DFT results

Crystal  Symmetry  Functional  Remark  Result  expt.
IrB2  Pmmn  MACE-MPA-0 (machine-learned potential)  doubtful: it relaxed to a cell whose proportions differ from the given one's by over 8%  shear modulus (VRH average) 122.6 GPa; VRH Young's modulus 321.6 GPa; VRH Poisson's ratio 0.312; longitudinal sound velocity vl (polycrystalline) 5.967 km s⁻¹; transverse sound velocity vt of the polycrystalline aggregate 3.121 km s⁻¹; Debye temperature ΘD from the average sound velocity 492.4 K  -
W-Mo-Rh compound WMoRh2  P4/mmm, tetragonal  PET-OMat-S (machine-learned potential)  -  shear modulus (VRH average) 140.9 GPa; VRH Young's modulus 360.2 GPa; elastic constant C11 538.7 GPa; elastic constant C12 95.35 GPa; elastic constant C13 179.7 GPa; elastic constant C33 444.6 GPa  -
indium niobium oxide (InNbO4)  Cmmm, orthorhombic  DFT (PBEsol)  -  shear modulus (VRH average) 77.02 GPa; VRH Young's modulus 202.9 GPa; VRH Poisson's ratio 0.317; longitudinal sound velocity vl (polycrystalline) 6.868 km s⁻¹; transverse sound velocity vt of the polycrystalline aggregate 3.554 km s⁻¹  -
Ir-Ni-Pt compound Ir10NiPt  I4/mmm, tetragonal  SevenNet-0 (machine-learned potential)  -  shear modulus (VRH average) 68.02 GPa; VRH Young's modulus 191.1 GPa; maximum phonon frequency at Γ (simulation cell) 179.1 cm^-1; ΔE_mix vs. P4/mmm Ir5Pt and P4/mmm Ir5Ni -6.228 meV atom⁻¹; VRH Poisson's ratio 0.404; longitudinal sound velocity vl (polycrystalline) 4.510 km s⁻¹  -
AlGaInP2As  Cm, monoclinic  SevenNet-l3i5+D3(BJ) (machine-learned potential)  -  shear modulus (VRH average) 33.80 GPa; VRH Young's modulus 87.07 GPa; maximum phonon frequency at Γ (simulation cell) 427.3 cm^-1; ΔE_mix vs. Cm Ga2AlP2As and Cm In2AlP2As 4.107 meV atom⁻¹; VRH Poisson's ratio 0.288; empirically predicted hardness HV 5.105 GPa  -
strontium zinc copper oxide (Sr4ZnCuO6)  C2/m, monoclinic  SevenNet-l3i5 (machine-learned potential)  -  shear modulus (VRH average) 48.51 GPa; VRH Young's modulus 123.2 GPa; VRH Poisson's ratio 0.270; longitudinal sound velocity vl (polycrystalline) 5.403 km s⁻¹; transverse sound velocity vt of the polycrystalline aggregate 3.034 km s⁻¹; Debye temperature ΘD from the average sound velocity 406.6 K  -
La-Cu-Al compound LaCuAl6  P4/mmm, tetragonal  PET-MAD-S 1.6 (machine-learned potential)  -  shear modulus (VRH average) 47.64 GPa; VRH Young's modulus 119.4 GPa; elastic constant C11 134.9 GPa; elastic constant C12 28.81 GPa; elastic constant C13 62.73 GPa; elastic constant C33 163.5 GPa  -
sodium aluminum lead oxide (NaAlPb2O6)  R3, rhombohedral  DFT (PBEsol)  -  shear modulus (VRH average) 60.58 GPa; VRH Young's modulus 154.3 GPa; elastic constant C11 212.7 GPa; elastic constant C12 96.00 GPa; elastic constant C13 61.59 GPa  -
zircon-type LuPO4  -  DFT (r2SCAN)  -  shear modulus (VRH average) 78.87 GPa; VRH Young's modulus 204.0 GPa; elastic constant C11 311.4 GPa; elastic constant C12 33.71 GPa; elastic constant C13 106.8 GPa; elastic constant C33 401.1 GPa  shear modulus = 73.3 GPa (Hill average of elastic constants measured by Brillouin scattering), Young's modulus = 192.1 GPa (Hill average of elastic constants measured by Brillouin scattering), C11 = 320 GPa (Brillouin scattering), C12 = 36 GPa (Brillouin scattering), C13 = 115 GPa (Brillouin scattering), C33 = 382 GPa (Brillouin scattering)
ZnCd3P8  P1  SevenNet-0 (machine-learned potential)  -  shear modulus (VRH average) 12.51 GPa; VRH Young's modulus 34.37 GPa; maximum phonon frequency at Γ (simulation cell) 369.7 cm^-1; ΔE_mix vs. Pna21 CdP2 and Pna21 ZnP2 4.248 meV atom⁻¹; VRH Poisson's ratio 0.374; longitudinal sound velocity vl (polycrystalline) 3.985 km s⁻¹  -
cadmium mercury zinc selenide (Cd3HgZn3Se7)  R3m, rhombohedral  PET-MAD-S 1.6 (machine-learned potential)  -  shear modulus (VRH average) 19.38 GPa; VRH Young's modulus 51.69 GPa; elastic constant C11 79.23 GPa; elastic constant C12 36.80 GPa; elastic constant C13 34.77 GPa; elastic constant C33 97.08 GPa  -
Hf-In-Al compound Hf3In3Al2  P-62m, hexagonal  SevenNet-l3i5 (machine-learned potential)  doubtful: it relaxed to a cell whose proportions differ from the given one's by over 8%  shear modulus (VRH average) 23.87 GPa; VRH Young's modulus 65.88 GPa; elastic constant C11 120.1 GPa; elastic constant C12 64.51 GPa; elastic constant C13 88.56 GPa; elastic constant C33 100.2 GPa  -
Nb3Ta3As3Sb2P  C2, monoclinic  DFT (PBEsol)  -  shear modulus (VRH average) 86.22 GPa; VRH Young's modulus 221.2 GPa; maximum phonon frequency at Γ (simulation cell) 360.7 cm^-1; ΔE_mix vs. Imm2 TaNbAsP and Imm2 TaNbAsSb 37.70 meV atom⁻¹; VRH Poisson's ratio 0.283; longitudinal sound velocity vl (polycrystalline) 5.301 km s⁻¹  -
tin telluride (Sn4Te5)  I4/m, tetragonal  MACE-MPA-0 (machine-learned potential)  -  shear modulus (VRH average) 14.50 GPa; VRH Young's modulus 36.86 GPa; elastic constant C11 52.68 GPa; elastic constant C12 11.85 GPa; elastic constant C13 10.16 GPa; elastic constant C33 73.87 GPa  -
Zn3Mg3S2TeSe3  Cm, monoclinic  DFT (PBEsol)  -  shear modulus (VRH average) 20.46 GPa; VRH Young's modulus 54.64 GPa; maximum phonon frequency at Γ (simulation cell) 359.5 cm^-1; ΔE_mix vs. Cm Mg3Zn3S2Te4 and Cm Mg3Zn3S2Se4 0.556 meV atom⁻¹; VRH Poisson's ratio 0.336; longitudinal sound velocity vl (polycrystalline) 4.528 km s⁻¹  -
silver mercury indium selenide (AgHg2InSe4)  Cm, monoclinic  PET-OMat-S (machine-learned potential)  -  shear modulus (VRH average) 13.35 GPa; VRH Young's modulus 36.07 GPa; maximum phonon frequency at Γ (simulation cell) 193.7 cm^-1; VRH Poisson's ratio 0.351; longitudinal sound velocity vl (polycrystalline) 2.987 km s⁻¹; transverse sound velocity vt of the polycrystalline aggregate 1.431 km s⁻¹  -
Ga2Al2As3Sb  Fmm2  GFN1-xTB (tight binding)  -  shear modulus (VRH average) 24.28 GPa; VRH Young's modulus 64.35 GPa; VRH Poisson's ratio 0.325; empirically predicted hardness HV 3.667 GPa; longitudinal sound velocity vl (polycrystalline) 4.467 km s⁻¹; transverse sound velocity vt of the polycrystalline aggregate 2.274 km s⁻¹  -
BiAg5Ba2Se2S4  C2/m, monoclinic  PET-MAD-S 1.6+D3(BJ) (machine-learned potential)  -  shear modulus (VRH average) 18.55 GPa; VRH Young's modulus 49.86 GPa; maximum phonon frequency at Γ (simulation cell) 297.3 cm^-1; ΔE_mix vs. C2/m Ba2Ag5BiS6 and C2/m Ba2Ag5BiSe6 2.82 meV atom⁻¹; VRH Poisson's ratio 0.344; longitudinal sound velocity vl (polycrystalline) 3.472 km s⁻¹  -
Ti4CN2  I-4m2, tetragonal  PET-MAD-S 1.6 (machine-learned potential)  -  shear modulus (VRH average) 142.5 GPa; VRH Young's modulus 346.8 GPa; elastic constant C11 418.3 GPa; elastic constant C12 91.68 GPa; elastic constant C13 99.74 GPa; elastic constant C33 418.9 GPa  -
zirconium niobium aluminum carbide (Zr3NbAl2C2)  P3m1, trigonal  PET-OMat-S (machine-learned potential)  -  shear modulus (VRH average) 89.67 GPa; VRH Young's modulus 218.4 GPa; elastic constant C11 250.0 GPa; elastic constant C12 73.20 GPa; elastic constant C13 68.34 GPa; elastic constant C33 242.2 GPa  -
CsRbLi4As2  Pmm2  rVV10+SOC  -  shear modulus (VRH average) 11.51 GPa; VRH Young's modulus 28.94 GPa; VRH Poisson's ratio 0.258; longitudinal sound velocity vl (polycrystalline) 3.349 km s⁻¹; transverse sound velocity vt of the polycrystalline aggregate 1.914 km s⁻¹; Debye temperature ΘD from the average sound velocity 213.3 K  -
HfTaNiSi3  Amm2  MACE-MPA-0 (machine-learned potential)  -  shear modulus (VRH average) 69.41 GPa; VRH Young's modulus 179.6 GPa; VRH Poisson's ratio 0.293; longitudinal sound velocity vl (polycrystalline) 5.083 km s⁻¹; transverse sound velocity vt of the polycrystalline aggregate 2.748 km s⁻¹; Debye temperature ΘD from the average sound velocity 369.2 K  -
PbCs2Cl5Br  I4mm, tetragonal  PET-OMat-S+D3(BJ) (machine-learned potential)  -  shear modulus (VRH average) 5.57 GPa; VRH Young's modulus 14.33 GPa; elastic constant C11 19.83 GPa; elastic constant C12 5.51 GPa; elastic constant C13 8.83 GPa; elastic constant C33 15.13 GPa  -
Pd-Ag-Au compound Pd4Ag3Au  R-3m, rhombohedral  EAM (force field)  -  shear modulus (VRH average) 39.98 GPa; VRH Young's modulus 110.5 GPa; elastic constant C11 224.6 GPa; elastic constant C12 129.9 GPa; elastic constant C13 117.8 GPa; elastic constant C33 231.4 GPa  -
magnesium indium gallium telluride (MgInGaTe4)  I-4, tetragonal  PET-OMat-S (machine-learned potential)  -  shear modulus (VRH average) 12.96 GPa; VRH Young's modulus 32.51 GPa; elastic constant C11 32.77 GPa; elastic constant C12 16.97 GPa; elastic constant C13 16.56 GPa; elastic constant C33 32.95 GPa  -
Lu-Sc-Zn-In compound LuScZnIn  I4/mmm, tetragonal  PET-OMAD-S (machine-learned potential)  -  shear modulus (VRH average) 29.17 GPa; VRH Young's modulus 76.89 GPa; maximum phonon frequency at Γ (simulation cell) 189.6 cm^-1; ΔE_mix vs. P4/mmm Sc2ZnIn and P4/mmm Lu2ZnIn 31.80 meV atom⁻¹; VRH Poisson's ratio 0.318; longitudinal sound velocity vl (polycrystalline) 3.718 km s⁻¹  -
CaRb2I3Cl  Immm, orthorhombic  SevenNet-l3i5 (machine-learned potential)  -  shear modulus (VRH average) 3.72 GPa; VRH Young's modulus 10.15 GPa; VRH Poisson's ratio 0.366; longitudinal sound velocity vl (polycrystalline) 2.305 km s⁻¹; transverse sound velocity vt of the polycrystalline aggregate 1.060 km s⁻¹; Debye temperature ΘD from the average sound velocity 99.98 K  -
Ge6S2Se3Te  P2/m, monoclinic  MACE-MPA-0 (machine-learned potential)  -  shear modulus (VRH average) 32.22 GPa; VRH Young's modulus 82.25 GPa; VRH Poisson's ratio 0.276; longitudinal sound velocity vl (polycrystalline) 4.431 km s⁻¹; transverse sound velocity vt of the polycrystalline aggregate 2.463 km s⁻¹; Debye temperature ΘD from the average sound velocity 289.2 K  -
Sr-Mg-Al-In compound Sr2MgAlIn2  Cm, monoclinic  MACE-MPA-0 (machine-learned potential)  -  shear modulus (VRH average) 20.07 GPa; VRH Young's modulus 49.79 GPa; maximum phonon frequency at Γ (simulation cell) 212.3 cm^-1; ΔE_mix vs. Cm Sr2MgIn3 and Cm Sr2MgAl3 -3.394 meV atom⁻¹; VRH Poisson's ratio 0.240; longitudinal sound velocity vl (polycrystalline) 3.675 km s⁻¹  -
Zn7BeS5Se3  P3m1, trigonal  PET-OMat-S+D3(BJ) (machine-learned potential)  -  shear modulus (VRH average) 33.13 GPa; VRH Young's modulus 86.20 GPa; elastic constant C11 117.6 GPa; elastic constant C12 53.29 GPa; elastic constant C13 42.15 GPa; elastic constant C33 140.3 GPa  -
barium strontium aluminum germanide (BaSrAlGe)  Amm2, orthorhombic  PET-OMat-S (machine-learned potential)  -  shear modulus (VRH average) 17.98 GPa; VRH Young's modulus 43.81 GPa; VRH Poisson's ratio 0.218; longitudinal sound velocity vl (polycrystalline) 3.532 km s⁻¹; transverse sound velocity vt of the polycrystalline aggregate 2.121 km s⁻¹; Debye temperature ΘD from the average sound velocity 216.2 K  -
niobium titanium germanide (NbTiGe)  I4/mmm, tetragonal  SevenNet-l3i5 (machine-learned potential)  -  shear modulus (VRH average) 55.95 GPa; VRH Young's modulus 151.5 GPa; elastic constant C11 199.6 GPa; elastic constant C12 151.3 GPa; elastic constant C13 153.1 GPa; elastic constant C33 260.4 GPa  -